First-principles data

| Formula | Symmetry | System | Theory | Remark | Mean atomic volume [Å3/atom] | experiment |
|---|---|---|---|---|---|---|
| CuAlSnSe4 | I-4, #82 | under biaxial strain of +1% in the (001) plane | LAK | - | 26.6 | - |
| TaMoW6 | P4/mmm | - | mBEEF | - | 15.6 | - |
| silicon monophosphide | C2/m, #12 | - | HSE06+D3(BJ) | - | 19.1 | SiP (Cmc21): volume 20.64 Å³/atom (293 K, diffraction) |
| Mg3Cd3Pt4Au2 | I4/mmm, #139 | - | MS0 | - | 16.5 | - |
| TiGe | P4/mmm, #123 | - | optB88-vdW | - | 15.9 | - |
| AuAl | Pnma | - | SevenNet-0 (machine-learned potential) | doubtful: it relaxed to a cell whose proportions differ from the given one's by over 8% | 17.7 | - |
| KAl2NbO6 | R3, #146 | - | PBEsol | - | 10.5 | - |
| InAl2NAs2 | P3m1, #156 | under biaxial strain of +3% in the (0001) plane | PBEsol+D3(BJ) | - | 20.4 | - |
| wurtzite beryllium monosulfide | - | under biaxial strain of -0.75% in the (11-20) plane | r²SCAN | - | 14.3 | - |
| Ba3STe2 | P-3m1 | - | r²SCAN | - | 40.1 | - |
| Sr2ThLi2S5 | C2/m, #12 | - | r2SCAN+D4 | - | 23.1 | - |
| Rh3Zn2Sb | P-3m1, #164 | +2% [11-20] uniaxial strain | PBEsol | - | 14.4 | - |
| monoclinic V6C5 | C2/m | - | r2SCAN+SOC | - | 9.7 | V6C5 (P3112): volume 9.79 Å³/atom (diffraction) |
| ruarsite (RuAsS) | - | - | r²SCAN | - | 16.2 | - |
| A15 Mo3Ge | Pm-3n | - | LDA | - | 14.5 | - |
| SiGe4C | P3m1 | +2.25% uniaxial strain along [1-100] | r2SCAN+SOC | - | 19.0 | - |